Calculated properties

compound, symmetry, method, remark, formation energy [eV/atom], measured
Al7PAs2Sb4, "R3m, #160", DFT-PBEsol, -, -0.21, -
Zr6SnBi2, "P-62m, #189", r²SCAN+SOC, -, -0.44, -
CO2, "Pbcn, #60", DFT-r2SCAN, doubtful: it includes the strain energy of another functional's geometry, -1.34, -
Y2Ga2Sn2N, "I4/mmm, #139", PET-MAD-S 1.6 (machine-learned potential), -, -0.59, -
CH2N4, "P1, #1", DFT (LDA), doubtful: it includes the strain energy of another functional's geometry, -0.08, "formation enthalpy 236 kJ/mol, or 0.3494 eV/atom (quoted from the NIST WebBook)"
Ba2IrN6, "Fm-3m, #225", DFT-r2SCAN, -, 1.18, -
Sr2AuP, "R3m, #160", DFT-PBEsol, -, -0.81, -
CrSi2-type TaGe2, -, PET-OMAD-S (machine-learned potential), -, -0.32, -
Y5Ti3N8, R-3m, SevenNet-0 (machine-learned potential), -, -1.59, -
VTa5C6, "C2/m, #12", BEEF-vdW, doubtful: it includes the strain energy of another functional's geometry, -0.59, -
Cs2BaCd2S4, "C2/m, #12", PBEsol+D3(BJ), doubtful: it includes the strain energy of another functional's geometry, -1.27, -
ScBi3Se2Te4, "Imm2, #44", PET-MAD-S 1.6 (machine-learned potential), -, -0.37, -
In4Ga3P5Bi2, "R3m, #160", DFT-PBEsol, -, -0.03, -
AsS2, "P63/mmc, #194", rev-vdW-DF2, -, 0.15, -
HfTi2W2N5, R3m, r²SCAN+SOC, doubtful: it includes the strain energy of another functional's geometry, -1.09, -
LiP3O8, "C2/m, #12", DFT-r2SCAN, -, -2.25, -
NpPSe, P4/nmm, DFT (LDA), -, -0.80, -
In5GaP2As4, P4mm, DFT-HSE06, doubtful: it includes the strain energy of another functional's geometry, -0.03, -
NiPd2Co, "I4/mmm, #139", PET-OMat-S (machine-learned potential), -, 0.04, -
ThTeF2, Pmmn, SevenNet-l3i5 (machine-learned potential), doubtful: it relaxed to a cell whose proportions differ from the given one's by over 8%, -3.01, -
YSc2Si4, "Immm, #71", DFT-PBEsol, -, -0.82, -
FeNiAl2, P4/mmm, GAM, -, -0.39, "AlFe0.5Ni0.5 (alloy, Pm-3m): formation enthalpy -89 kJ/mol (high-temperature direct synthesis calorimetry)"
Pd2Pt6Zr, Imm2, DFT-PBEsol, -, -0.51, -
W3In, "P4/mmm, #123", r²SCAN+SOC, -, 0.47, -
ordered NbMo0.5W0.5Se5, "P-4m2, #115", DFT-PBEsol, -, -0.14, -
Ti4Pd4Cu4Ga2AlIn, I-42m, PET-OMAD-S (machine-learned potential), -, -0.49, -
LiZn2ScO4, Aem2, DFT-HSE06, -, -2.26, -
Au2Pd3NiIn2, Amm2, MACE-MPA-0 (machine-learned potential), -, -0.27, -
Ca2CN2H2, "P-3m1, #164", rev-vdW-DF2, -, -0.83, -
Ir3Ni, "P4/mmm, #123", DFT-HSE06, doubtful: it includes the strain energy of another functional's geometry, 0.04, -
ordered Mg0.5Zn0.5O, "P3m1, #156", DFT-PBEsol, -, -2.10, -
AlB3Sb4, "R3m, #160", PET-OMat-S (machine-learned potential), -, 0.38, -